NaN3 (#71) by HSE06 => calculated E_gap 5.14 eV
AlMgSb (#139) by LDA => calculated E_gap 0.00 eV
NiAs-type PtSb (P63/mmc) by PBEsol => calculated E_gap 0.00 eV [lab value: band gap = 0 eV (B8_1, a metal, no gap)]
BaTeO3 (#33) by DD-r2SCANH with spin-orbit coupling => calculated E_gap 5.12 eV [lab value: BaTeO3 (P21/m): optical gap = 3.8 eV (from a Tauc plot for direct transitions, at an unstated temperature, by diffuse reflectance, on a powder)]
PbSb2O6-type CaSb2O6 by HSE06 => calculated E_gap 4.78 eV [lab value: band gap = 5.0 eV (powder, optical)]
Bi4Te2O9Br2 (#99) by HSE06 => calculated E_gap 3.02 eV
Zr3NaAsS4 (#156) by r2SCAN+rVV10 => calculated E_gap 0.00 eV
InI3 (R-3) by HSE06 => calculated E_gap 2.48 eV [lab value: band gap = 2.01 eV (powder, diffuse reflectance)]
kesterite ZnCu2GeSe4 by HSE06 => calculated E_gap 1.09 eV [lab value: band gap = 1.38 eV (powder, diffuse reflectance)]
Pt2PdTi3Ge3 (#156) by r2SCAN+rVV10 => calculated E_gap 1.05 eV
Zn2SeS (P-4m2) by r2SCAN => calculated E_gap 2.17 eV
Cd3O5H4 (#164) by DD-r2SCANH with spin-orbit coupling => calculated E_gap 3.65 eV